DFT results

r2SCAN+D3(BJ) gives C3Cl3N3 (C2/c) (under an applied pressure of 4 GPa) a m_h* (harmonic average over directions) of 1.371 m₀. r²SCAN gives PbZnSe2 (Pmc21) an average volume per atom of 30.0 Å³/atom. r²SCAN predicts that HfTaNbWSi2 (Amm2) has a D_calc of 11.84 g/cm³, an avg. NN distance r_NN of 2.604 angstrom, a unit-cell parameter a of 5.077 angstrom, a cell length b of 8.752 angstrom and a lattice constant c of 8.744 angstrom. GGA-PBEsol gives CdZn2SeTe2 (P3m1) (+0.75% uniaxial strain parallel to [11-20]) an average volume per atom of 28.0 Å³/atom. r2SCAN0 predicts that LaTlInSbSe4 (P2/m) has a computed VBM–CBM gap of 1.17 eV. PET-OMat-S (machine-learned potential) gives Ti4S2Se5Te (P3m1) (remark: doubtful: it includes the strain energy of another functional's geometry) a ΔH_f of -1.10 eV per atom. r²SCAN predicts that Ca3CdO4 (R-3m) has an average volume per atom of 13.7 Å³/atom. DD-r2SCANH predicts that C10H34N4Na2O22P4 (P-1) has a computed VBM–CBM gap of 7.70 eV. PET-OMAD-S (machine-learned potential) gives VSn2S6 (R-3) (remark: doubtful: it includes the strain energy of another functional's geometry) a ΔH_f of -0.53 eV per atom. HSE06+D3(BJ) gives CBrN (I4mm) a computed direct gap E_g,dir of 6.491 eV. HSE12 predicts that IrPt5 (C2/m) (at 4 GPa) has a computed VBM–CBM gap of 0.00 eV. LDA gives helium (He) (Im-3m) a CBM effective mass of 1.04 m₀. GGA-PBEsol gives CoPd3Ni4 (I4/mmm) a C44 of 126.8 GPa, a Hill-averaged Poisson ratio of 0.314, a longitudinal acoustic velocity (polycrystalline average) of 5.662 km s⁻¹, a S-wave velocity of the polycrystalline material of 2.950 km s⁻¹ and a θ_D from the mean sound velocity of 428.1 K. r²SCAN predicts that NaIn4I5 (R-3m) has an incompressibility of 16 GPa. HSE predicts that NiPdPt6Ge4 (Pm) has a mean density of states in a window of roughly ±0.4 eV centred on E_F of 0.204 states/eV per atom. When unstrained Co2Sn (P63/mmc) is measured, the saturation moment per atom is 0.2667 μB (polycrystal, 10 K, magnetometry). LAK predicts that Co2Sn (P63/mmc) (at the lattice parameters of Co2Ge) has a net spin moment of 0.57 Bohr magnetons per atom. HSE gives UCu2 (Cmcm) a computed VBM–CBM gap of 0.00 eV. r²SCAN predicts that HfCrRuAl (F-43m) ((111) biaxial strain, ε = +0.8%) has a net spin moment of 0.75 Bohr magnetons per atom. r²SCAN gives NaUO4 (R-3m) ((0001) biaxial strain, ε = +2.4%) an ε_⊥ (normal to the (0001) plane) of -2.432 %. AFQMC gives AlSbSSe3 (P1) a cohesive energy of 3.340 eV per atom. PET-OMAD-S (machine-learned potential) gives LaCuAuGe2 (I-4m2) (remark: without LO-TO splitting) a highest phonon wavenumber at q = 0 (without LO–TO splitting) of 240 cm-1. PBEsol+DMFT predicts that Fe2WCSn (P4/mmm) ((001) biaxial strain, ε = +1%) has a largest persistent d-electron local moment in the paramagnet of 1.440 Bohr magnetons, a max. instantaneous d moment of 2.104 Bohr magnetons and a quasiparticle mass enhancement of 3.953. vdW-DF3-opt1 predicts that Cs2Cu2HfSe4 (C222) (remark: doubtful: it includes the strain energy of another functional's geometry) has a ΔH_f of -1.02 eV per atom. r²SCAN gives AuPbBi (P3m1) ((0001) biaxial strain, ε = -1%) (remark: doubtful) a strain energy E_s of 1.076 meV atom⁻¹.